Computed values

PBE predicts that antiperovskite Ca₃PbO has a mass density of 4.93 g/cc, an E_coh of 3.91 eV/atom and a total density of states (TDOS) at E_F of 0.01 per eV per atom.

HSEsol gives Cs₂PbF₆ [No. 189] a theoretical electronic band gap of 4.17 eV.

r2SCAN gives LiV₄O₅ [No. 71] a formation energy from the elements of -2.37 eV/atom.

PBE predicts that YPd₂Al₃ [No. 191] has a formation energy from the elements of -0.86 eV/atom.

HSE06 gives K₂LiCrF₆ [No. 123] a redshift of the HSE06 gap E_g upon FM alignment of the moments of 0.70 eV and a HSE06 band gap E_g for ferromagnetic ordering of 4.38 eV.

r²SCAN+rVV10 predicts that zircon-type gadolinium orthovanadate has a maximum atomic magnetic moment μ_max of 6.87 Bohr magnetons, a spontaneous magnetization of 0.00 T and an energetic preference for ferromagnetism over the lowest-lying alternative ordering of -1 meV per magnetic atom.

r2SCAN gives ordered Rb₀.₅Li₀.₅OsO₃ [No. 162] a maximum atomic magnetic moment μ_max of 1.25 Bohr magnetons, a spontaneous magnetization of 0.00 T and an energetic preference for ferromagnetism over the lowest-lying alternative ordering of -391 meV per magnetic atom.

PBE force theorem gives ZnReF6 [P4/m] (transition: Néel) a force-theorem Weiss temperature of -468 K, a width of the magnon spectrum from force-theorem calculations of 124 meV and a force-theorem magnon velocity of 72.8 km/s.

r2SCAN gives Li₂Mn₃O(BO₃)₂ [No. 9] a maximum atomic magnetic moment μ_max of 4.02 Bohr magnetons, a spontaneous magnetization of 0.00 T and an energetic preference for ferromagnetism over the lowest-lying alternative ordering of -133 meV per magnetic atom.

PBE gives Tm₃NiGe₃ [No. 15] (remark: 4f levels left out) a theoretical electronic band gap of 0.00 eV.

r2SCAN predicts that CaU₂N₄ [No. 166] (remark: the magnetic order is undecided) has a maximum atomic magnetic moment μ_max of 0.90 Bohr magnetons, a spontaneous magnetization of 0.24 T, a modulus of the electron spin polarization P(E_F) of 100 % and an energetic preference for ferromagnetism over the lowest-lying alternative ordering of 2 meV per magnetic atom.

PBE predicts that L12 Fe3Pt [Pm-3m] has a magnetic moment per atom of 2.12 μB/atom. Measurements on Fe3Pt (Pm-3m) find a saturation moment per atom of 2.15 μB.

a study of an altermagnet's splitting in HSE06 (with r²SCAN+U's k-mesh correction) gives MnTiO2F2 [I41md] (remark: from a coarse k-mesh) an average altermagnetic spin splitting (HSE06) of 0.078 eV.

PBE predicts that CsMnTe₂ [No. 15] has a magnetic moment per atom of 0.00 μB/atom.

r²SCAN+rVV10 gives SrHgCdF₆ [No. 44] an average volume per atom of 14.2 Å3/atom.

HSE06 predicts that LiSrSF [No. 129] has a theoretical minimum direct energy gap of 4.68 eV, a mass density of 3.45 g/cc and a decomposition energy ΔE_d (compound minus competing phases) of 45 meV/atom.

r²SCAN+U predicts that Mn₅H₂F₈ [No. 136] has an average volume per atom of 12.7 Å3/atom.

r2SCAN gives KMnCl₂F₂ [No. 12] a formation energy from the elements of -2.33 eV/atom.

r²SCAN+D4 gives Bi₂Sb₂Te₃ [No. 166] a formation energy from the elements of -0.18 eV/atom.

r²SCAN+rVV10 predicts that ZnGaSbTe [No. 160] has a magnetic moment per atom of 0.00 μB/atom.

r²SCAN+U+rVV10 gives MnGa₂I₈ [No. 12] a magnetic moment per atom of 0.00 μB/atom.

r2SCAN gives Sc₄Be₃Ge₄ [No. 156] a theoretical electronic band gap of 0.00 eV.

r²SCAN+rVV10 gives RhTe₆ [No. 148] an occupied Rh d-state mismatch relative to copper of 0.31 eV.

r²SCANh predicts that zinc-blende ZnS [F-43m] has an average volume per atom of 19.6 Å3/atom. As measured, it has a volume of 19.84 Å³/atom (diffraction).